Calculated properties

With rev-vdW-DF2, we obtain for 2H-tungsten(IV) telluride (-1% uniaxial strain along [0001]) a strain energy of 0.424 meV/atom and a uniaxial stress σ (positive in tension) of -0.499 GPa. With MS2, we obtain for hexagonal ordered SrZnGe0.5Sn0.5 [P-6m2, hexagonal] (on the lattice of Ba2Zn2GeSn) (remark: doubtful) a DOS within ~0.2 eV of EF of 0.303 states/eV per atom. Calculations on Mg4SnSe2Te3 [R3m] (+1% biaxial strain in the (0001) plane) with PBEsol yield a mean atomic volume of 25.0 Å3/atom. With LDA, we obtain for tetragonal AgHg2InS4 [I-42m, tetragonal] a ΔHf of -0.40 eV/atom. With r²SCAN, we obtain for trigonal ordered Ta0.5Nb0.5TiC [P3m1, trigonal] a mean atomic volume of 13.5 Å3/atom. Measurements on unstrained Ti (P63/mmc) find a volume of 17.64 Å³/atom (diffraction). With TM, we obtain for hcp titanium (+1% uniaxial strain along [11-20]) a mean atomic volume of 17.2 Å3/atom. Calculations on monoclinic ordered Sn0.5Si2.5Pb [Cm, monoclinic] with HSE06 yield an E_mix (ref. Sn3Si5 and Pb3Si5, both Cm) of 0.366 meV/atom. With HSE06, we obtain for tetragonal Mg2Y3Sc [P4/mmm, tetragonal] (+1.5% uniaxial strain along [100]) a DOS within ~0.2 eV of EF of 1.031 states/eV per atom.